Crystal, Space group, Case, Functional, Remark, Result, experiment
NaAu₂, Fd-3m, (001) in-plane biaxial strain of -1%, LDA, -, volume 19.0 Å³/atom, unstrained NaAu2 (Fd-3m): volume 20.16 Å³/atom (diffraction)
Y₂Zr₂O₇ pyrochlore, -, (001) in-plane biaxial strain of -2.4%, GGA-PBEsol, -, volume 12.5 Å³/atom, -
ordered Cd₀.₅Hg₀.₅S, P3m1, "50% unlike-species pairs, P3m1 ordering", GGA-PBEsol, -, energy relative to the P3m1 order with 33% unlike pairs 0.416 meV/atom, -
K4SbVO6, P3, -, MACE-MPA-0 (machine-learned potential), without LO-TO splitting, highest zone-center phonon frequency 805 cm-1, -
AlNbO₄, P2₁/c, -, GGA-PBE, -, computed smallest direct gap 2.228 eV, -
BiSb3Te6, -, "sheet, +1.5% biaxial strain in its plane", GGA-PBEsol, -, mean electron effective mass 0.09 m_e, -
ordered Ta₀.₅Nb₀.₅P, Pmm2, -, rev-vdW-DF2, -, density of states within about 0.2 eV of the Fermi level 0.196 states/eV per atom, -
Ir₅Co₃Al₈, Pmmm, -, GGA-PBEsol, -, net magnetic moment 0.05 μB/atom, -
Mg₂Si, Fm-3m, -, r²SCAN, -, Poisson's ratio (Hill average) 0.160; longitudinal speed of sound in a polycrystal 7.947 km/s; transverse speed of sound in a polycrystal 5.055 km/s; elastic Debye temperature 597.7 K, "Poisson's ratio 0.18, Debye temperature 398 K"
spinel HgCr₂S₄, -, -3% strain applied along the [110] axis, GGA-PBEsol, -, density 5.526 g/cm³; mean distance to the nearest neighbour 2.389 Å; shortest distance from S to its first shell of neighbours 2.367 Å; longest distance from S to its first shell of neighbours 2.489 Å; mean transverse strain 1.013 %, "unstrained HgCr2S4 (spinel, Fd-3m): density 5.32 g/cm³"
GeSe₂, P-3m1, -, rev-vdW-DF2, -, volume 22.9 Å³/atom, -
TiPtTe₄, P2/m, -, PBE+D3(BJ), -, net magnetic moment 0.04 μB/atom, -
Ta₂V₃Si, P6₃/mmc, (0001) in-plane biaxial strain of +4.5%, r²SCAN, -, strain normal to the (0001) plane -4.009 %, -
BPO₄, P1, (001) in-plane biaxial strain of -2%, GGA-PBEsol, -, lattice constant a 4.370 Å; lattice constant b 4.434 Å; lattice constant c 10.26 Å; density 3.014 g/cm³; mean distance to the nearest neighbour 1.460 Å; shortest distance from O to its first shell of neighbours 1.338 Å, "unstrained BPO4 (high-cristobalite type, I-4): density 2.802 g/cm³ (X-ray density)"
MgZn2O3, Imm2, at 15 GPa, GGA-PBE, -, mean electron effective mass 0.25 m_e, -
TiWMoC₂, R3m, -, PET-OMat-S (machine-learned potential), without LO-TO splitting, highest zone-center phonon frequency 635 cm-1, -